First-principles data

| crystal | symmetry | case | method | remark | result | observed |
|---|---|---|---|---|---|---|
| CaGa₂Al | Pnma, orthorhombic | (001) facet, t_film = 5.6 Å | WC | doubtful: it includes the strain energy of another functional's geometry | surface energy 0.98 J/m² | - |
| ZrRuFeSn | F4̄3m, cubic | (110) facet, t_film = 11.1 Å | MACE-MPA-0 (machine-learned potential) | - | surface energy 1.57 J/m² | - |
| Sc₂Pt₃Al | R3̄m, rhombohedral | neutral scandium on the aluminum site (Sc_{Al}), supercell of 24 atoms | PBEsol | - | density of states within about 0.4 eV of the Fermi level 0.606 states/eV per atom | - |
| AuTlS2 | P4/mbm | (100) surface, 11.1 Å film | r²SCAN | - | ionization potential 5.27 eV | - |
| MgScRhPd | - | thin film exposing the (110) face, thickness t ≈ 11 Å | v2-sregTM | - | work function 4.10 eV | - |
| WPbO₄ | P2₁3, cubic | tellurium-for-tungsten substitution (Te_{W}), 1 of 4 replaced | mBJ | - | calculated widest gap near the Fermi level 4.080 eV; calculated gap between filled and empty levels 4.080 eV | undoped WPbO4 (I41/a): optical gap 4.2 eV (room-temperature reflectance maximum) |
| MgZrSb | I4/mmm | (001) surface, 22.1 Å film | HSE06 | doubtful: it includes the strain energy of another functional's geometry | surface energy 0.55 J/m² | - |
| NiAl2O4 | Imma | - | HSE06 | - | calculated widest gap near the Fermi level 4.934 eV; calculated gap between filled and empty levels 4.934 eV; largest spin moment on one atom 1.687 μB | NiAl2O4 (spinel, Fd-3m): optical gap 3.34 eV (ceramic, 298 K, UV-Vis absorption) |
| Sr₂Mg₅In₃ | P4̄m2, tetragonal | neutral indium on the magnesium site (In_{Mg}) (site 4 of 4), supercell of 30 atoms | HSE06 | - | density of states within about 0.4 eV of the Fermi level 0.378 states/eV per atom | - |
| Ba₂SrCa | F4̄3m, cubic | (110) facet, t_film = 13.3 Å | r²SCAN | - | mean distance to the nearest neighbour 4.048 Å; distance between the film's outermost nuclei 10.24 Å; shortest distance between two atoms 3.961 Å | - |
| LiO | Pnma, orthorhombic | (010) facet, t_film = 9.8 Å | HSE12s | - | electron affinity 1.85 eV | - |
| LaSnSe | P4/nmm, tetragonal | (100) facet, t_film = 8.4 Å | PET-OMat-S (machine-learned potential) | - | surface energy 0.76 J/m² | - |
| CsCaP | P4/nmm | K substituting for Ca, 1 in 8 | r²SCAN+rVV10 | - | substitution energy 2.85 eV | - |
| Nb₃Rh | Pm3̄n, cubic | lead-for-rhodium substitution (Pb_{Rh}), 1 of 8 replaced | r²SCAN | - | lattice constant a 5.173 Å; mean distance from the doped site to its 12 nearest neighbours 2.952 Å; change in volume per atom 1.434 % | - |
| AgIn₅ | P4/mmm, tetragonal | cadmium-for-indium substitution (Cd_{In}) (site 3 of 3), 1 of 20 replaced | vdW-DF2 | - | density of states within about 0.4 eV of the Fermi level 0.444 states/eV per atom | - |
| TiWCoPt | Pmmm | Sc substituting for Ti, 1 in 8 | HSEsol | - | density of states within about 0.4 eV of the Fermi level 0.622 states/eV per atom | - |
| PuH3 | P-3m1 | - | PBEsol | - | density of states within about 0.4 eV of the Fermi level 1.150 states/eV per atom; largest spin moment on one atom 3.918 μB | - |
| α-Ga₂O₃ | R3̄c, rhombohedral | - | PBEsol | - | energy of formation -1.96 eV per atom | Ga2O3 (C2/m): formation enthalpy -1105 kJ/mol |
| RbCrS₂O₈ | P3̄, trigonal | vanadium-for-sulfur substitution, 1 of 6 replaced | r²SCAN+rVV10 | - | net spin moment of the cell 8 μB; largest spin moment on one atom 2.251 μB | - |
| TiCoSi | P-62m | Mn substituting for Ti, 16.7% Mn | MS-PBEl | - | density of states within about 0.4 eV of the Fermi level 0.599 states/eV per atom; spin polarisation near the Fermi level 6.38 %; net spin moment of the cell 4.029 μB; largest spin moment on one atom 2.915 μB | - |
| In₆As₅Sb | P1̄, triclinic | neutral indium on the arsenic site (In_{As}) (site 2 of 3), vs. pure elements, 24 atoms/cell | HSE06 | doubtful: it includes the strain energy of another functional's geometry | defect formation energy 0.53 eV | - |
| WMo₂Ge₃Si₃ | Cm, monoclinic | vanadium-for-molybdenum substitution (next to 6 Ge and 4 Si), 1 of 6 replaced | HSE12s | - | density of states within about 0.4 eV of the Fermi level 0.172 states/eV per atom | - |
| Mo2O3 | R-3c | - | r²SCAN | - | volume 10.5 Å³ per atom | - |
| Li₄SeO₅ | C2/c, monoclinic | (001) facet, t_film = 11.6 Å | HSE06 | - | calculated band gap 4.87 eV | - |